First-principles data

## NiTe (nickel(II) telluride) (space group #194)
GGA-PBEsol results
volume: 17.9 Å³ per atom

## In4Se3S (space group #156)
MACE-MPA-0+D3(BJ) (machine-learned potential) results
remark: without LO-TO splitting
highest zone-center phonon: 268 cm⁻¹

## ZrSe2 (zirconium diselenide) (space group #164)
MACE-MPA-0+D3(BJ) (machine-learned potential) results
volume: 24.6 Å³ per atom

## VZn3 (space group #221), -1.5% biaxial strain in the (001) plane
GGA-PBE results
remark: without LO-TO splitting
highest zone-center phonon: 270 cm⁻¹

## Hf3Zr2CN4 (space group #160), +2% biaxial strain in the (10-10) plane
MACE-MPA-0 (machine-learned potential) results
energy relative to the unstrained cell: 14.02 meV/atom
mean in-plane stress, positive in tension: 9.045 GPa

## Al8AsPSb6 (space group #38), +1.8% shear strain between [001] and [100]
r2SCAN meta-GGA results
mean distance to the nearest neighbour: 2.545 Å
shortest distance from P to its first shell of neighbours: 2.404 Å
longest distance from P to its first shell of neighbours: 2.458 Å

## BaSrZr2O6 (space group #123)
r2SCAN meta-GGA results
remark: doubtful
hole mass (harmonic mean over directions): 1.276 m_e

## Al4P3As (space group Amm2), -3.6% biaxial strain in the (001) plane, other dimensions held
PW91 results
calculated band gap: 1.08 eV

## rock-salt tin antimonide, +1% uniaxial strain along [001]
GGA-PBEsol results
remark: without LO-TO splitting
highest zone-center phonon: 91 cm⁻¹

## KLaTi2O6 (space group #121)
r2SCAN meta-GGA results
density: 5.157 g/cm³
mean distance to the nearest neighbour: 2.091 Å
lattice constant a: 5.499 Å
lattice constant c: 7.876 Å
mean distance from the Ti site to its 6 nearest neighbours: 1.965 Å

## In2Al2GaP5 (space group C2)
DFT-LDA results
remark: doubtful: it includes the strain energy of another functional's geometry
formation energy: -0.41 eV per atom

## Ge5Si (space group P2/m)
GGA-PBEsol results
lattice constant a: 6.906 Å
lattice constant b: 3.990 Å
lattice constant c: 9.769 Å
density: 4.827 g/cm³
mean distance to the nearest neighbour: 2.426 Å
β of the conventional cell: 90.02 °

## CsInCl2 (space group #63), on the lattice of CsAgCl2
GGA-PBE results
hole mass (harmonic mean over directions): 0.617 m_e

## half-Heusler LaPtBi (space group F-43m)
CHGNet 0.3.0 (machine-learned potential) results
lowest optical phonon at the zone centre (negative if imaginary): 81.20 cm⁻¹

## IrRh2Co3 (space group #8)
DFT-LDA results
remark: doubtful: it includes the strain energy of another functional's geometry
formation energy: 0.06 eV per atom

## WS3 (tungsten trisulfide) (space group #221), -1.2% biaxial strain in the (111) plane
r2SCAN meta-GGA results
remark: without LO-TO splitting
highest zone-center phonon: 379 cm⁻¹

## Cu2NF (space group #115), -0.8% biaxial strain in the (001) plane
PET-MAD-S 1.6 (machine-learned potential) results
volume: 11.4 Å³ per atom

## WSSe (space group #160)
DFT-LDA results
calculated smallest direct gap: 1.871 eV
measured: WSSe (alloy, P63/mmc): optical gap = 1.77 eV (1 layer, micro-photoluminescence peak)

## TiTaC2 (space group #59)
GGA-PBEsol results
remark: without LO-TO splitting
highest zone-center phonon: 672 cm⁻¹

## Au2PTe3I2 (space group Pm), +1% biaxial strain in the (001) plane
GGA-PBE results
longest distance from Te to its first shell of neighbours: 2.836 Å
strain normal to the (001) plane: -1.106 %

## Hg6Sb3As (space group #166)
HSEsol results
calculated band gap: 0.00 eV

## PbSnSeTe (space group R3m), -2.4% biaxial strain in the (0001) plane
GGA-PBEsol results
energy relative to the unstrained cell: 7.902 meV/atom
mean in-plane stress, positive in tension: -1.796 GPa

## PtNiSi (space group F-43m), at 5 GPa
revPBE results
density of states within about 0.2 eV of the Fermi level: 0.623 states/eV per atom
mean Fermi velocity: 6.563 10⁵ m/s

## Ta3Nb3C2N4 (space group #8), +2% biaxial strain in the (001) plane
GGA-PBEsol results
calculated band gap: 0.00 eV